Computed values

YScRuPt (P4mm)
functional: r²SCAN
average volume per atom: 19 A^3/atom

ordered Na2ZnSn0.5Ge0.5 (Amm2)
functional: r²SCAN
average volume per atom: 25 A^3/atom

K2Mg[B6O7(OH)6]2·4H2O (P-1)
functional: r²SCAN
average volume per atom: 9 A^3/atom

Sc4AlC2Bi (P-6m2)
functional: r²SCAN
average volume per atom: 18 A^3/atom

Sr2NiIr3Ga4 (P-4m2)
functional: r²SCAN
average volume per atom: 19 A^3/atom

CaAgSeI (R-3m)
functional: r²SCAN+rVV10
average volume per atom: 29 A^3/atom

Ca2Ir2Sn (C2/c)
functional: r²SCAN
average volume per atom: 22 A^3/atom

Ta2FeAl3 (P63/mmc)
functional: r²SCAN
average volume per atom: 15 A^3/atom

K2Ca4USi4O16 (P-1)
functional: r²SCAN
average volume per atom: 14 A^3/atom
experiment: volume 14.45 Å³/atom (296 K, diffraction)

MnGaAlSe4 (I-4)
functional: r²SCAN+rVV10
average volume per atom: 25 A^3/atom

C5H9NO2 (P212121)
functional: r²SCAN+rVV10
average volume per atom: 8 A^3/atom
experiment: volume 8.85 Å³/atom (293 K, diffraction)

LiCd4F10 (C2/m)
functional: r²SCAN
average volume per atom: 12 A^3/atom